First-principles data

compound	symmetry	method	calculated direct band gap [eV]	experimental value
Sn3Ba2O8	C2/m, monoclinic	r2SCAN	3.37	-
tetragonal YOF	P4/nmm, tetragonal	r2SCAN	5.83	YOF (R-3m): band gap = 7.2 eV (powder)